HSEsol gives the (0001) facet of trigonal tellurium (Te) (P3₁21, trigonal) (thickness t = 11.9 Å) (remark: doubtful: the step to a band edge, which was taken from another method's bands, may not hold here) a calculated band gap of 0.00 eV. As measured, bulk Te (P3121) has a band gap of 0.33 eV.